Computed values

crystal  symmetry  case  method  remark  volume [Å³ per atom]  observed
Ta2CoNi3  R-3m, #166  -  r2SCAN meta-GGA  -  12.5  -
In2Al5As6Bi  R3m, #160  -  DFT (PBEsol)  -  25.3  -
PtCd5  P-6m2  -  DFT (PBEsol)  -  19.2  -
iron disilicide  P4/mmm, #123  [001] axis strained uniaxially by -1%  r2SCAN meta-GGA  -  12.2  unstrained FeSi2 (P4/mmm): volume 12.88 Å³/atom (diffraction)
La2Al2Se3S  Pm, #6  -  HSE06 hybrid DFT  -  23.5  -
Ga5AlP2As4  R3, #146  [1-100] axis strained uniaxially by +3.6%  DFT-LDA  -  21.9  -
ScAlN2  Pmc21, #26  [010] axis strained uniaxially by -0.75%  DFT (PBEsol)  -  11.7  -
KTlH2Cl4  I422, #97  -  PET-MAD-S 1.6 (machine-learned potential)  -  24.2  -
BaSrCaB2O6  Cm, #8  -  r²SCAN+D3(BJ)  -  13.1  -
Cs3KMoWO8  P3m1, #156  -  AM05  -  21.6  -
AgScGeS4  I-4  -  r2SCAN meta-GGA  -  25.2  -
Mg3Pt3Ge  R-3m  -  HSE06 hybrid DFT  -  17.1  -
Cd3Zn2Se3STe  Cm  +2% uniaxial strain along [010]  r2SCAN meta-GGA  -  26.8  -
In2Ga2PSb3  P3m1, #156  [0001] axis strained uniaxially by +1.6%  vdW-DF2  -  34.3  -
K2SCl6  Fm-3m, #225  -  r2SCAN meta-GGA  -  25.6  -
YCoZnAl2  I4mm, #107  -  HSE06 hybrid DFT  -  17.3  -
Ni8Al3C  P422, #89  -  DFT (PBEsol)  -  11.1  -
Mg2HgO3  R-3m, #166  -  SevenNet-0 (machine-learned potential)  -  12.3  -
MgHgS2  Cm, #8  -  N12  -  23.6  -
AuNiSn  P4/nmm, #129  -  DFT (PBEsol)  -  17.0  -
Mg5InAl  P4/mmm, #123  -  SCAN+rVV10  -  22.8  -
LuSnO2  C2/m  -  DFT (PBEsol)  -  16.4  -
Ag2ZnPbS4  I-4  -  PET-OMat-S (machine-learned potential)  -  24.3  -
Au2Al3  P-3m1  -  DFT (PBEsol)  -  17.6  -
AuCoS2  R-3m  -  HSE06 hybrid DFT  -  16.9  -
silver nitrate  R-3c, #167  -  MACE-MPA-0 (machine-learned potential)  -  14.4  AgNO3 (Pbca): volume 12.97 Å³/atom (diffraction)
ZnAl2SnN4  Pm  -  DFT (PBEsol)  -  11.9  -
A15 V3Ge  -  [001] axis strained uniaxially by -1%  PET-OMAD-S (machine-learned potential)  -  12.9  unstrained V3Ge (Pm-3n): volume 13.65 Å³/atom (diffraction)
MgPtZn  Pm, #6  -  vdW-DF2  -  17.1  -
BiSbV2O8  P2  +3% biaxial strain in the (100) plane  r2SCAN meta-GGA  -  17.2  -
W2CrSe4Te2  P3m1  -  DFT-LDA  not the ground state; doubtful  21.5  -
Ta2NbWCu2  Cmmm  -  r2SCAN meta-GGA  -  15.6  -